Simulation summary

| formula | space group | case | measured | theory | remark | result |
|---|---|---|---|---|---|---|
| Sc8BiSbTe6 | Fmm2 | -1% uniaxial strain along [010] | - | r²SCAN | - | maximum first-shell bond length around bismuth 2.977 Å; avg. transverse strain ε_T 0.402 % |
| strontium aluminum niobate (Sr₂AlNbO₆) | Fm3̄m, No. 225 | ε_biax = +1.5% in the (111) plane | - | r²SCAN | - | cell volume per atom 12 A^3/atom |
| Na3CrH6 | C2/m | -1.5% biaxial strain in the (001) plane, other dimensions held | - | GGA-PBEsol | - | max. atomic spin moment m_s 2.635 Bohr magnetons; median energy of optical excitations 6.063 eV; E_strained − E_unstrained 1.799 meV per atom; average in-plane stress (σ_xx + σ_yy)/2 (tensile > 0) -1.288 GPa |
| Pb₂SnHgS₄ (lead tin mercury sulfide) | P2/m, No. 10 | - | - | GGA-PBEsol | - | computed electronic band gap 0.0 eV |
| Mn-Co-Ga compound MnCo₄Ga₃ | P4/mmm, No. 123 | - | - | r²SCAN | - | computed electronic band gap 0.0 eV |
| Fe-Au-Pd-Ni compound Fe₂AuPdNi₄ | P4/mmm, No. 123 | - | - | DFT-LDA | - | K_0 232 GPa |
| CaYB₂O₆ | R3̄, No. 148 | - | - | BLYP | doubtful: the average over energy may be far from the value at the Fermi level itself, and can even change the other way | DOS near E_F (about ±0.2 eV) 0.746 states/eV per atom |
| SrAuAs (strontium gold arsenide) | P6₃/mmc, No. 194 | - | - | TPSS | - | cell volume per atom 25 A^3/atom |
| Sc-Rh-Sn-Al compound ScRhSnAl₄ | P4/mmm, No. 123 | - | - | GGA-PBEsol | - | single-crystal elastic constant C33 189.6 GPa; single-crystal elastic constant C44 38.34 GPa; Poisson's ratio (Hill) 0.293; speed of sound (longitudinal, polycrystalline) 5.799 km s⁻¹; polycrystalline transverse sound velocity 3.135 km s⁻¹; θ_D from elastic constants 400.2 K |
| ordered Cd₀.₅Mg₀.₃₇₅Zn₀.₁₂₅S₀.₂₅Te₀.₇₅ | Cm, No. 8 | +3% shear, axes [010] and [100] | - | GGA-PBEsol | - | harmonic mean of the directional hole effective masses 0.292 m₀; E_strained − E_unstrained 1.018 meV per atom; σ_shear 0.360 GPa |
| CsRbLiSb (cesium rubidium lithium antimonide) | P2₁/m, No. 11 | - | - | GGA-PBEsol | - | K_0 13 GPa |
| ordered Hf₀.₅Zr₀.₅O₂ | Cmmm, No. 65 | +0.75% shear, axes [100] and [001] | - | MACE-MPA-0 (machine-learned potential) | - | E_strained − E_unstrained 0.232 meV per atom; σ_shear 0.767 GPa |
| CoNi2Pd | P4/mmm | -1% biaxial strain in the (001) plane | - | GGA-PBEsol | - | lattice strain Δd/d_0 of the (001) planes 1.300 % |
| InTe₂ (indium telluride) | P3̄m1, No. 164 | ε_biax = +1% in the (101̄0) plane | - | r²SCAN+SOC | - | DOS near E_F (about ±0.2 eV) 0.565 states/eV per atom; average electron speed at the Fermi level 6.715 10⁵ m/s |
| vanadium tetrafluoride (VF₄) | P2₁/c, No. 14 | non-spin-polarized | VF4 (P21/c): volume = 12.83 Å³/atom (diffraction) | vdW-DF-cx | - | cell volume per atom 12 A^3/atom |
| MnCoGe | I4mm | - | - | GGA-PBEsol | - | speed of sound (longitudinal, polycrystalline) 5.357 km s⁻¹; polycrystalline transverse sound velocity 2.649 km s⁻¹; θ_D from elastic constants 390.9 K |
| C₄H₁₀N₂O₄ | P2₁2₁2₁, No. 19 | ε_biax = -1% in the (001) plane | unstrained C4H10N2O4 (P212121): volume = 8.11 Å³/atom (diffraction) | MACE-MPA-0+D3(BJ) (machine-learned potential) | - | cell volume per atom 8 A^3/atom |
| Co-Pt-Cu compound Co₂Pt₂Cu₃ | C2/m, No. 12 | - | - | vdW-DF | - | magnetic moment 0.5 μ_B/atom |
| RbInBiH (rubidium indium bismuth hydride) | P3m1, No. 156 | fixed RbGaBiH cell | - | MS2 | - | computed electronic band gap 0.5 eV |
| Li₆TaBiO₈ (lithium tantalum bismuth oxide) | Fmm2, No. 42 | uniaxially strained by -2% along [010] | - | r²SCAN+SOC | - | cell volume per atom 10 A^3/atom |
| NiTi₂Te₄ (nickel titanium telluride) | C2/m, No. 12 | - | - | r²SCAN | - | cell volume per atom 23 A^3/atom |
| lithium aluminum disulfide (LiAlS₂) | R3m, No. 160 | - | - | GGA-PBEsol | - | ΔH_f -1.2 eV per atom |
| MgSc₂N (magnesium scandium nitride) | P6₃/mmc, No. 194 | ε_biax = -1.5% in the (0001) plane | - | MACE-MPA-0 (machine-learned potential) | - | cell volume per atom 18 A^3/atom |
| Nb-Au-Co compound NbAu₂Co | P4/mmm, No. 123 | - | - | PET-OMat-S (machine-learned potential) | doubtful: it relaxed to a cell whose proportions differ from the given one's by over 8% | K_0 164 GPa |